Simulation summary

formula & space group & system & theory & remark & result & lab value \\
\hline
Ga2AlPAs2 & I-4m2, no. 119 & +3% [100] uniaxial strain, lateral dimensions fixed & DFT (PBEsol) & doubtful & mean electronic relative permittivity 11.62; long-wavelength refractive index (mean over directions) 3.409 & - \\
In3Pd2 & P-3m1, no. 164 & (0001) plane strained biaxially by -0.8% & hybrid DFT (HSE06) & - & density of states within about 0.2 eV of the Fermi level 0.234 states/eV per atom & - \\
zircon-type LuVO4 & I41/amd & - & WC & - & calculated smallest direct gap 2.849 eV & band gap = 3.8 eV (single crystal) \\
ordered Mg0.75Zn0.25O & R-3m, no. 166 & -1% uniaxial deformation along [0001] & rigid-ion Morse (force field) & - & energy relative to the unstrained cell 0.799 meV/atom; uniaxial stress, positive in tension -2.704 GPa & - \\
RhCuAl2 & Fm-3m & - & PET-OMat-S (machine-learned potential) & - & volume 13.5 Å³/atom & - \\
WHfO4 & Cmmm, no. 65 & - & hybrid DFT (HSE06) & doubtful: it includes the strain energy of another functional's geometry & formation energy -2.45 eV/atom & - \\
NiGe & P213, no. 198 & - & PET-OMAD-S (machine-learned potential) & - & shear modulus (Hill average) 28.44 GPa; Young's modulus (Hill average) 80.03 GPa; elastic constant C11 177.1 GPa; elastic constant C12 127.2 GPa; elastic constant C44 31.02 GPa; Poisson's ratio (Hill average) 0.407 & - \\
Bi2Au3KRb2 & R-3m, no. 166 & - & HSE12s & - & lowest optical phonon at the zone centre (negative if imaginary) 13.69 cm⁻¹ & - \\
CdO & Fm-3m, no. 225 & (001) plane strained biaxially by +1.2% & DFT (PBEsol) & - & volume 13.2 Å³/atom & unstrained CdO (Fm-3m): volume = 12.94 Å³/atom (diffraction) \\
CdCu2GeS2Te2 & Fmm2, no. 42 & - & HISS & - & volume 24.0 Å³/atom & - \\
ordered Cd0.6Hg0.4S & R3m, no. 160 & - & DFT (r2SCAN) & - & lattice constant a 4.172 Å; lattice constant c 51.03 Å; density 5.819 g/cm³; mean distance to the nearest neighbour 2.551 Å & - \\
AlZnSr2 & R3m, no. 160 & - & DFT (PBEsol) & - & resistivity at 300 K 41.0 μΩ cm & - \\
ZrCa6Se8 & Fm-3m, no. 225 & under an applied pressure of 2 GPa & DFT (PBEsol) & - & lowest optical phonon at the zone centre (negative if imaginary) 73.29 cm⁻¹; mean electronic relative permittivity 6.420; long-wavelength refractive index (mean over directions) 2.534; birefringence (extraordinary less ordinary index) 0.000 & - \\
SnPt3Sr2 & R-3m, no. 166 & - & hybrid DFT (HSE06) & - & density of states within about 0.2 eV of the Fermi level 0.397 states/eV per atom & - \\
Ga3Ru2La & P6/mmm, no. 191 & - & DFT (r2SCAN) & - & resistivity from phonons at 300 K (in the basal plane) 84.28 μΩ cm; resistivity from phonons at 300 K (along c) 29.46 μΩ cm; electron-phonon coupling constant λ 0.774; electrons' mean free path at 300 K 3.666 nm & - \\
Lu2ScZrP4 & P2/m & - & DFT (PBEsol) & - & density of states within about 0.2 eV of the Fermi level 0.217 states/eV per atom; shear modulus (Hill average) 76.52 GPa; Young's modulus (Hill average) 186.6 GPa; Poisson's ratio (Hill average) 0.219; longitudinal speed of sound in a polycrystal 5.647 km/s; transverse speed of sound in a polycrystal 3.386 km/s & - \\
ordered In0.5Al0.5Sb & P4/mmm, no. 123 & - & DFT (r2SCAN) & doubtful: it relaxed to a cell whose proportions differ from the given one's by over 8% & density of states within about 0.2 eV of the Fermi level 0.428 states/eV per atom; mean Fermi velocity 9.667 10⁵ m/s; Drude plasma energy (mean over directions) 7.581 eV; Drude plasma energy (in the basal plane) 8.226 eV; Drude plasma energy (along c) 6.091 eV; resistivity times mean free path, ρλ (mean over directions) 10.23 10⁻¹⁶ Ω m² & - \\
ThCr2Si2-type Co2SrSi2 & - & - & DFT (LDA) & - & density of states within about 0.2 eV of the Fermi level 0.513 states/eV per atom & - \\
Sn2AuAg & P4/mmm, no. 123 & keeping the AgInSn2 lattice & DFT (PBEsol) & - & density of states within about 0.2 eV of the Fermi level 0.471 states/eV per atom & - \\
TiSiC2 & P3m1, no. 156 & - & PET-MAD-S 1.6 (machine-learned potential) & - & formation energy -0.28 eV/atom & - \\
HgCd4S2Se3 & R3m, no. 160 & - & r²SCAN+rVV10 & - & calculated band gap 0.47 eV & - \\
Sc2Se3 & R-3c, no. 167 & - & DFT (PBEsol) & - & lowest optical phonon at the zone centre (negative if imaginary) 72.22 cm⁻¹ & - \\
1T-PtSe2 & P-3m1, no. 164 & shear strain of +0.75% between the [11-20] and [0001] directions & OFR2 & - & calculated band gap 0.00 eV & PtSe2 (1T, P-3m1): band gap = 0.62 eV (film, bilayer, scanning tunneling spectroscopy) \\
GaHgI4 & P-1, no. 2 & - & HSE06+D3(BJ) & - & lowest optical phonon at the zone centre (negative if imaginary) 15.13 cm⁻¹ & - \\